- BeCd₃Se₄ in I4̄2m: GGA-PBEsol frequency of the lowest Γ-point optical mode (negative values denote imaginary frequencies) 47.75 cm-1
- BaSrSn in F4̄3m: r²SCAN calculated band gap 0.5 eV
- AuAgIn3Sn in Pmm2: GAM ΔH_f 0.1 eV atom⁻¹
- K₂TeBr₄I₂ in I4/m, -3% biaxial strain parallel to (001): r²SCAN frequency of the lowest Γ-point optical mode (negative values denote imaginary frequencies) 17.88 cm-1, average electronic part of the relative permittivity 4.310, mean long-wavelength refractive index 2.076, birefringence Δn (n_e − n_o) 0.171
- Ge₃S₂Se in P4/mmm: r²SCAN mass per unit volume 4.867 g/cm^3, average nearest-neighbor distance ⟨d_NN⟩ 2.705 Å, lattice parameter along the a axis 3.875 Å, unit-cell parameter c 16.41 Å, mean bond length between the Ge site and its 6 nearest neighbours 2.738 Å
- copper monosulfide (CuS) in P6₃mc, -2.4% biaxial strain parallel to (0001): PET-OMat-S (machine-learned potential) E_strain 6.401 meV/atom, avg. in-plane stress (+ = tension) -2.324 GPa
- V₄WRu in Cmmm, -1% biaxial strain parallel to (001): GGA-PBEsol frequency of the lowest Γ-point optical mode (negative values denote imaginary frequencies) 184.5 cm-1
- HfRePtSe₆ in P3m1: rVV10 magnetization M 0.1 μ_B/atom
- Ti₂TaNbGe₂ in P4̄m2: optB86b-vdW ΔH_f -0.5 eV atom⁻¹
- Mg₂IrCu₃ in R3̄m: SevenNet-0 (machine-learned potential) bulk modulus 121 GPa
- Ga2BAlN3P in Pm: r²SCAN mass per unit volume 4.537 g/cm^3, average nearest-neighbor distance ⟨d_NN⟩ 1.807 Å, lattice parameter along the a axis 5.195 Å, lattice parameter b 3.187 Å, unit-cell parameter c 5.533 Å, angle between the a and c axes of the conventional cell 91.11 °
- wurtzite gallium phosphide: GFN1-xTB (tight binding) cell volume per atom 23 A^3/atom [experiment: GaP (F-43m): volume 20.24 Å³/atom (diffraction)]
- TiNb₂Si₂C₅ in R3m: r²SCAN cell volume per atom 12 A^3/atom
- SrHgAsH in P3m1: revTPSS m_e* 0.13 m_e
- Ga₃B₂As₄Sb in Imm2: PET-OMat-S (machine-learned potential) bulk modulus 75 GPa
- rhombohedral graphite (carbon), -1.2% biaxial strain parallel to (0001): r2SCAN+rVV10 cell volume per atom 8 A^3/atom [experiment: unstrained C (R-3m): volume 8.74 Å³/atom (diffraction)]